Zr2Co (I4/mcm) / DFT-PBEsol / direction-averaged CLTE (PBEsol, full QHA, T = 300 K): 8.4 10⁻⁶/K / magnitude ratio of negative to positive mode contributions to the CTE at 300 K (PBEsol): 0.0 %; vs observed: linear thermal expansion coefficient 10.3 10⁻⁶/K (303 to 573 K, high-temperature powder XRD)
Na3Ba3Bi2Sb (P-62m) / r²SCAN+rVV10 / enthalpy of formation: -1.00 eV per atom
NdAuSb2 (P4/nmm) / r²SCAN+rVV10 / enthalpy of formation: -0.81 eV per atom
CaCd2P2 (P-3m1) / r²SCAN+rVV10 / total magnetic moment per atom: 0.00 μB per atom
AuTe2I (Pmma) / r²SCAN+rVV10, from the Fermi surface / ⟨ħω_p⟩: 1.39 eV
BiSI (bismuth thioiodide) (C2/m) / rev-vdW-DF2 / volume: 31.3 A^3/atom; vs observed: BiSI (Pnma): volume 29.62 Å³/atom (diffraction)
NaLiAgSn (F-43m) / DFT-r2SCAN / calculated density: 5.39 g/cc / signed distance to the hull of all other phases (positive above): 23 meV atom⁻¹ / E_coh: 2.46 eV per atom / electronic DOS g(E_F): 0.33 per eV per atom
CuBeP (F-43m) / DFT-HSE06 / computed minimum direct band gap: 2.31 eV / calculated density: 4.50 g/cc